{"compound": "barium dititanate", "space_group": "No. 5", "method": "DFT-PBEsol", "shear modulus μ [GPa]": 68, "Young's modulus [GPa]": 174}
{"compound": "Nb4ZnC2", "space_group": "No. 194", "system": "neutral vacant C site", "method": "DFT-r2SCAN", "vacancy-induced change in total magnetic moment [μB]": 0.00}
{"compound": "(20-1)-oriented (NH4)3LiSn4F12 surface", "space_group": "No. 1", "method": "DFT-r2SCAN", "specific surface energy [J m⁻²]": 0.15}
{"compound": "Ni4Cu4GaAl7", "space_group": "No. 99", "method": "DFT-r2SCAN", "shear modulus μ [GPa]": 73, "Young's modulus [GPa]": 190}
{"compound": "(110)-oriented pyrochlore Lu2Pt2O7 surface", "method": "DFT-r2SCAN", "specific surface energy [J m⁻²]": 2.42}
{"compound": "chalcopyrite zinc silicon arsenide", "space_group": "No. 122", "method": "DD-RSH-CAM with spin-orbit coupling", "theoretical energy band gap [eV]": 1.70, "experimental value": "band gap 1.7 eV"}
{"compound": "ordered CdSe0.25S0.75", "space_group": "No. 31", "system": "Cl substitutional on S", "method": "the study of a defect (r2SCAN, against HSE06's band edges)", "defect formation energy for a midgap Fermi level, minimized over the allowed atomic chemical potentials [eV]": -0.27}
{"compound": "Ba2PaSb3", "space_group": "No. 12", "method": "DFT-HSE06", "theoretical smallest valence-to-conduction band separation at the same k-point [eV]": 1.10, "theoretical band gap in the presence of spin-orbit coupling [eV]": 0.89}